Computed values

DFT (r2SCAN) predicts that Ge<sub>3</sub>SeTe<sub>2</sub> (P3m1, trigonal) (+2.4% biaxial strain in the (0001) plane) has an average volume per atom of 27 Å^3/atom.
hybrid DFT (HSE06) gives disodium hexasulfide (Imm2, orthorhombic) an average volume per atom of 24 Å^3/atom.
DFT (PBEsol) predicts that PbHgTeSe (Cm, monoclinic) has an average volume per atom of 35 Å^3/atom.
DFT (PBEsol) gives Zr<sub>3</sub>ZnGa<sub>3</sub>Ge<sub>2</sub> (P-62m, hexagonal) an average volume per atom of 17 Å^3/atom.
PBEsol+U gives Pd<sub>3</sub>Ag<sub>2</sub>AuO<sub>6</sub> (P2/m, monoclinic) an average volume per atom of 13 Å^3/atom.
DFT (PBEsol) predicts that rubidium bromide (P6<sub>3</sub>/mmc, hexagonal) has an average volume per atom of 40 Å^3/atom. Experiment gives RbBr (Fm-3m) a volume of 40.65 Å³/atom (diffraction).
DFT (r2SCAN) predicts that Hf<sub>2</sub>TiNi (P4mm, tetragonal) has an average volume per atom of 18 Å^3/atom.
SCAN predicts that A15 Zr<sub>3</sub>Au has an average volume per atom of 21 Å^3/atom. Experiment gives it a volume of 20.64 Å³/atom (diffraction).
DFT (r2SCAN) predicts that BeAg₂SnTeSe₃ (P1, no. 1) has an average volume per atom of 26 Å^3/atom.
DFT (PBEsol) predicts that Hf4SnPN2 (P-6m2) has an average volume per atom of 15 Å^3/atom.
MACE-MPA-0+D3(BJ) (machine-learned potential) gives ZnHfO3 (R3c) an average volume per atom of 12 Å^3/atom.
PET-OMat-S (machine-learned potential) predicts that Ga<sub>5</sub>N<sub>2</sub>PAs<sub>2</sub> (R3m, rhombohedral) has an average volume per atom of 18 Å^3/atom.
DFT (r2SCAN) predicts that InGa<sub>3</sub>P<sub>2</sub>Sb<sub>2</sub> (P3m1, trigonal) (+1.5% biaxial strain in the (0001) plane) has an average volume per atom of 26 Å^3/atom.
DFT (PBEsol) gives CaLa<sub>2</sub>InN (P4/mmm, tetragonal) an average volume per atom of 25 Å^3/atom.
DFT (r2SCAN) gives MgPb<sub>4</sub>Se<sub>2</sub>S<sub>3</sub> (Imm2, orthorhombic) an average volume per atom of 26 Å^3/atom.
PET-OMat-S (machine-learned potential) gives VCo<sub>3</sub>Al<sub>2</sub> (P4/mmm, tetragonal) (+2.4% uniaxial strain along [001]) an average volume per atom of 12 Å^3/atom.
SevenNet-0 (machine-learned potential) predicts that RhAgTe<sub>4</sub> (P2/m, monoclinic) has an average volume per atom of 27 Å^3/atom.
DFT (r2SCAN) predicts that La<sub>2</sub>MgZnN (P4/mmm, tetragonal) has an average volume per atom of 23 Å^3/atom.
PET-MAD-S 1.6+D3(BJ) (machine-learned potential) predicts that PbZrO3 (Imma) has an average volume per atom of 14 Å^3/atom. Experimentally, PbZrO3 (Pbam) has a volume of 14.25 Å³/atom (300 K, diffraction).
MACE-MPA-0 (machine-learned potential) gives Ag<sub>2</sub>SbTe (P-6m2, hexagonal) an average volume per atom of 25 Å^3/atom.
GAM gives ZrRh2Ni (P4/mmm) an average volume per atom of 15 Å^3/atom.
r²SCAN+D3(BJ) predicts that HfSSe (P3m1, trigonal) (+1% biaxial strain in the (0001) plane) has an average volume per atom of 24 Å^3/atom.
rVV10 predicts that SnCl2 (C2/m) (+1.2% biaxial strain in the (100) plane) has an average volume per atom of 28 Å^3/atom. Experiment gives unstrained SnCl2 (Pnma) a volume of 26.49 Å³/atom (diffraction).
DFT (PBEsol) predicts that Sr3SSe2 (P-3m1) (+0.5% uniaxial strain along [1-100]) has an average volume per atom of 29 Å^3/atom.